Formula, Space group, Method, Remark, Formation energy [eV per atom], observed
beta-lithium gallate, -, WC, doubtful: it includes the strain energy of another functional's geometry, -1.98, -
beta-Si3N4, P63/m, DFT (PBE), doubtful, -1.10, "formation enthalpy -828 kJ/mol, or -1.226 eV/atom (powder, 298.15 K, fluorine combustion calorimetry)"
AgInSe2 (silver indium selenide), P3m1, MACE-MPA-0 (machine-learned potential), -, -0.37, AgInSe2 (I-42d): formation enthalpy -241.8 kJ/mol
Ga3P2Sb, Imm2, MACE-MPA-0+D3(BJ) (machine-learned potential), -, -0.29, -
SiGe, Cm, DFT (PBE), doubtful: it includes the strain energy of another functional's geometry, 0.03, -
Sr4Nb2TiPbO12, P4/mmm, DFT (PBE), -, -2.70, -
In3P2As, P3m1, MACE-MPA-0 (machine-learned potential), -, -0.23, -
TiNiGa, P-62m, r2SCAN meta-GGA, doubtful: it includes the strain energy of another functional's geometry, -0.58, -